Au$_{3}$SiF$_{7}$ (Cm, no. 8) | GGA-PBEsol | ΔH$_{f}$: -1.59 eV atom⁻¹
CdMg$_{5}$S$_{2}$Se$_{4}$ (P1, no. 1) | MACE-MPA-0 (machine-learned potential) | lowest q = 0 optical phonon frequency ν$_{opt}$ (minus sign if imaginary): 51.60 cm^-1
Al$_{4}$GaInSb$_{6}$ (P3m1, no. 156) | PBEsol+D3(BJ) (remark: doubtful: it includes the strain energy of another functional's geometry) | ΔH$_{f}$: -0.02 eV atom⁻¹
CdTlNaS$_{2}$ (C2/m, no. 12) | GGA-PBEsol (remark: doubtful) | ε$_{∞}$ (isotropic average): 6.704 | static refractive index n(0) averaged over directions: 2.589
Nb$_{2}$LaCaO$_{6}$ (R32, no. 155) | SevenNet-l3i5 (machine-learned potential) (remark: without LO-TO splitting) | highest phonon wavenumber at q = 0 (without LO–TO splitting): 545 cm^-1
Pd$_{3}$Sr$_{2}$ (Immm, no. 71) | MACE-MPA-0 (machine-learned potential) | lowest q = 0 optical phonon frequency ν$_{opt}$ (minus sign if imaginary): 63.63 cm^-1
Na2PdC2 (P-3m1), -1.2% uniaxial strain along [0001] | DFT-LDA | strain energy E$_{s}$: 3.168 meV/atom | σ (uniaxial, tension positive): -5.052 GPa
AgAuYSc (F$\bar{4}$3m, no. 216) | r²SCAN | average DOS within approximately ±0.2 eV of the Fermi level: 0.630 states/eV per atom | mean magnitude of the group velocity on the Fermi surface: 4.703 10⁵ m/s | modulus of rigidity (Hill average): 23.35 GPa | VRH Young's modulus: 64.63 GPa | single-crystal elastic constant C11: 123.7 GPa | single-crystal elastic constant C12: 77.00 GPa
ordered Ir$_{3}$Si$_{0.5}$Ge$_{0.5}$ (I$\bar{4}$2m, no. 121) | DFT-LDA (remark: doubtful: it includes the strain energy of another functional's geometry) | ΔH$_{f}$: -0.24 eV atom⁻¹
TiBaF$_{6}$ (R$\bar{3}$m, no. 166), under uniaxial strain of -1.2% in the [11$\bar{2}$0] direction | r²SCAN | a: 7.414 Å | length of lattice vector c: 7.235 Å | D$_{calc}$: 4.365 g/cm3 | mean NN distance: 1.980 Å | shortest Ti–neighbor distance in the first coordination shell: 1.869 Å | longest Ti–neighbour distance in the first coordination sphere: 1.871 Å [observed: unstrained TiBaF6 (R-3m): a = 7.368, c = 7.252 Å (single crystal, single-crystal X-ray diffraction)]
Zr2AgCu (P4mm) | HSE | calculated band-gap energy: 0.00 eV
BiSn$_{2}$Sr (P4/mmm, no. 123) | r²SCAN | ΔH$_{f}$: -0.40 eV atom⁻¹
Mg$_{6}$Se$_{4}$TeS (Cm, no. 8) | GGA-PBEsol | ΔH$_{f}$: -1.16 eV atom⁻¹
CdAs$_{2}$ (I4$_{1}$22, no. 98) | GGA-PBEsol | calculated band-gap energy: 0.26 eV [observed: band gap 1.0 eV (tetragonal)]
YCo3NiSn (P2/m) | PBEsol+DMFT | highest long-lived on-site d-electron moment in the paramagnetic (PM) phase: 0.797 μ_B | max. instantaneous d moment: 1.583 μ_B | ratio of the quasiparticle effective mass to the band mass: 2.261
Y2RuSi (P4/mmm) | DFT-LDA | cell volume per atom: 19.4 A^3/atom
Ga$_{3}$BN$_{2}$P$_{2}$ (P$\bar{4}$m2, no. 115) | MACE-MPA-0 (machine-learned potential) | bulk modulus B: 93 GPa
GaS (R$\bar{3}$m, no. 166) | DFT-LDA | cell volume per atom: 20.8 A^3/atom [observed: GaS (P63/mmc): volume 21.57 Å³/atom (diffraction)]
InNi$_{3}$ (I4/mmm, no. 139) | PET-OMat-S (machine-learned potential) (remark: without LO-TO splitting) | highest phonon wavenumber at q = 0 (without LO–TO splitting): 251 cm^-1
GaTi (Pnma, no. 62) | MS-PBEl (remark: doubtful: it includes the strain energy of another functional's geometry) | E − E(P4/mmm): 62.80 meV/atom
TaOs2In (Fm-3m) | HSE (remark: doubtful) | calculated band-gap energy: 0.26 eV
Pt$_{2}$TiSe$_{5}$Te (Cm, no. 8), fixed ZrPt$_{2}$Se$_{5}$Te cell | evGW@r²SCAN | calculated lowest direct bandgap: 1.128 eV
ordered Sc$_{0.75}$Al$_{0.25}$N (Cmmm, no. 65) | r²SCAN | a: 6.216 Å | lattice constant b: 8.851 Å | length of lattice vector c: 3.117 Å | D$_{calc}$: 4.219 g/cm3 | mean NN distance: 2.178 Å
MgSr2Zn (Fm-3m) | HSE | average DOS within approximately ±0.2 eV of the Fermi level: 0.684 states/eV per atom | mean magnitude of the group velocity on the Fermi surface: 6.007 10⁵ m/s | modulus of rigidity (Hill average): 13.65 GPa | VRH Young's modulus: 33.57 GPa | single-crystal elastic constant C11: 33.34 GPa | single-crystal elastic constant C12: 14.41 GPa
ZnSrAs (C2/m, no. 12) | r²SCAN | average electron effective mass: 0.43 m₀
HfMgF$_{6}$ (R$\bar{3}$, no. 148) | r²SCAN | average electron effective mass: 0.62 m₀
CuWTa$_{2}$ (Fm$\bar{3}$m, no. 225) | LDA (VWN) | average DOS within approximately ±0.2 eV of the Fermi level: 0.857 states/eV per atom | mean magnitude of the group velocity on the Fermi surface: 3.433 10⁵ m/s
AgSr2LaSe4 (P2/m) | HSE | ΔH$_{f}$: -1.82 eV atom⁻¹
Sc$_{2}$As (P$\bar{6}$2m, no. 189) | LAK (remark: doubtful: the average over energy may be far from the value at the Fermi level itself, and can even change the other way) | average DOS within approximately ±0.2 eV of the Fermi level: 0.990 states/eV per atom
CuCdBa$_{2}$ (R3m, no. 160) | DFT-LDA | average DOS within approximately ±0.2 eV of the Fermi level: 0.852 states/eV per atom | mean magnitude of the group velocity on the Fermi surface: 3.934 10⁵ m/s
AlInS$_{3}$ (R3c, no. 161), under uniaxial strain of -3% in the [0001] direction | r²SCAN | strain energy E$_{s}$: 6.891 meV/atom | σ (uniaxial, tension positive): -3.739 GPa
ReGe (P213) | GGA-PBEsol | bulk resistivity at room temperature: 78.1 μΩ-cm